Simulation summary

Crystal & Symmetry & Case & Functional & Remark & Maximum zone-center phonon frequency (no LO-TO splitting) [cm^-1] & measured \\
\hline
ordered Bi₂Se₀.₅Te₂.₅ & R-3m & - & r2SCAN+rVV10 & without LO-TO splitting & 153 & - \\
LaAgO3 & Ama2 & - & revPBE0 & without LO-TO splitting & 627 & - \\
HfPtO₄ & I4₁md & on the lattice of GePtO4 & DFT-HSE06 & without LO-TO splitting & 1004 & - \\
YCuTl₅ & P4/mmm & on the lattice of YCuIn5 & HSEsol & without LO-TO splitting & 165 & - \\
Fe₃PbSn₂ & P6/mmm & - & HSE12s & not the ground state; doubtful; without LO-TO splitting & 233 & - \\
NaY₂AgSe₄ & P2/m & -3% uniaxial strain along [010] & DFT-r2SCAN & without LO-TO splitting & 224 & - \\
PdCuAsSe & P4/nmm & - & DFT-PBEsol & without LO-TO splitting & 231 & - \\
ZnGa₂S₂Te₂ & C2 & - & DFT-HSE06 & without LO-TO splitting & 329 & - \\
GaBiO₄ & Cmmm & +2.25% shear strain between [100] and [001] & DFT-r2SCAN & without LO-TO splitting & 706 & - \\
MgTi₂Mo & P4/mmm & - & N12 & doubtful: the result may have an error that comes from the set-up or the analysis; without LO-TO splitting & 359 & - \\
BiSbSeTe2 & P2/m & +1.5% uniaxial strain along [010], other dimensions held & PET-OMAD-S+D3(BJ) (machine-learned potential) & without LO-TO splitting & 161 & - \\
Sc2InBN4 & R3m & - & DFT-PBEsol & without LO-TO splitting & 714 & - \\
Mg₂ScAg & F-43m & - & MACE-MPA-0 (machine-learned potential) & without LO-TO splitting & 247 & - \\
HfCrPt₄ & Pmmm & - & PET-OMat-S (machine-learned potential) & not the ground state; without LO-TO splitting & 199 & - \\
WV₂B₆ & P6/mmm & - & PET-OMAD-S (machine-learned potential) & without LO-TO splitting & 987 & - \\
WP2 & Cmc21 & +1% biaxial strain in the (001) plane & PET-OMAD-S (machine-learned potential) & without LO-TO splitting & 514 & unstrained WP2 (Cmc21): highest zone-centre phonon 550 cm⁻¹ (single crystal, Raman scattering) \\
SrCaZr2O6 & Imm2 & - & DFT-r2SCAN & without LO-TO splitting & 792 & - \\
Sr₂AlVO₆ & Fm-3m & - & DFT-PBEsol & without LO-TO splitting & 808 & - \\
ordered Sn₀.₂₅Si₀.₇₅O₂ & C2/m & - & DFT-PBEsol & without LO-TO splitting & 870 & - \\
Zn7Se4S2Te & Cm & +5.4% shear strain between [001] and [010] & DFT-PBEsol & without LO-TO splitting & 320 & - \\
Mo2AlC MAX phase & P63/mmc & - & DFT-r2SCAN & without LO-TO splitting & 657 & - \\
YHfZr & P3m1 & - & DFT-PBEsol & without LO-TO splitting & 143 & - \\
LaSc₅O₉ & Cm & -2.4% uniaxial strain along [010], other dimensions held & DFT-PBEsol & without LO-TO splitting & 686 & - \\
NaBaSF & P4/nmm & - & N12 & without LO-TO splitting & 318 & - \\